In the lab, Ge1 Li2 Pb1 S4 (I-42m) shows a band gap of 2.41 eV. With PBE0, we obtain for Ge1 Li2 Pb1 S4 [No. 121] (geometry: r2SCAN) a calculated Eg of 3.70 eV.

In the lab, FeGe (P213) shows a band gap of 0 eV (a metal, no gap). With rev-vdW-DF2, we obtain for B20 iron germanide a calculated Eg of 0.00 eV.

Measurements on As1 Rb3 S11 Ta2 (Cc) find an optical gap of 2.21 eV (powder, electronic absorption spectroscopy). With rVV10, we obtain for As1 Rb3 S11 Ta2 [No. 9] a calculated Eg of 1.75 eV.

Calculations on Cd2 Sb2 Sr1 [No. 164] (structure relaxed with r2SCAN+rVV10) with HSE06 with spin-orbit coupling yield a calculated Eg of 0.40 eV.

Experiment gives K3 Na1 Se8 Sn3 (tetragonal) a band gap of 2.2 eV. Calculations on K3 Na1 Se8 Sn3 [No. 125] (structure relaxed with r2SCAN+rVV10) with r2SCANh yield a calculated Eg of 2.43 eV.

Experiment gives Li2GeO3 (Cmc21) an optical gap of 6.0 eV. With r2SCAN+D3, we obtain for lithium metagermanate [No. 36] a calculated Eg of 4.53 eV.

In the lab, CdIn2S4 (Fd-3m) shows a band gap of 2.3 eV (thiospinel, powder, UV-vis/NIR diffuse reflectance). Calculations on cadmium indium sulfide [No. 227] with revPBE yield a calculated Eg of 1.02 eV.

Calculations on Ba1 Na1 O9 P3 [No. 19] (geometry: r2SCAN) with G0W0 from r2SCAN, plus r2SCAN's shift by spin-orbit coupling yield a calculated Eg of 9.26 eV.

Experimentally, Br6 Te1 Tl2 (P4/mnc) has an optical gap of 2.06 eV (optical). With G0W0 from HSE06, we obtain for Br6 Te1 Tl2 [No. 128] (structure relaxed with r2SCAN+rVV10) a calculated Eg of 3.39 eV.

As measured, Bi4 Ge1 Te7 (P-3m1) has a band gap of 0.22 eV (0 K, intrinsic conductivity against temperature). Calculations on Bi4 Ge1 Te7 [No. 164] (structure relaxed with r2SCAN+rVV10) with LC-ωPBE yield a calculated Eg of 4.53 eV.

With LC-ωPBE, we obtain for Rb1 Se2 Tb1 [No. 166] (structure relaxed with r2SCAN+rVV10) (remark: 4f levels left out) a calculated Eg of 7.30 eV.

Calculations on alpha-phosphorus sesquisulfide with PBE0 (remark: it relaxed far from the starting structure) yield a calculated Eg of 4.53 eV.

With HSEsol, we obtain for KTP-type thallium titanyl phosphate a calculated Eg of 4.01 eV.

With DD-r2SCANH with spin-orbit coupling, we obtain for bismuth oxyselenide [No. 139] (geometry: r2SCAN) a calculated Eg of 0.97 eV.

Calculations on HgF2 [Fm-3m] with HSE06+D3 yield a calculated Eg of 2.90 eV.

As measured, GeSe (Pnma) has a band gap of 1.1 eV (orthorhombic, indirect). With r2SCANh, we obtain for alpha-GeSe [Pnma] (on the r2SCAN+rVV10 structure) a calculated Eg of 1.48 eV.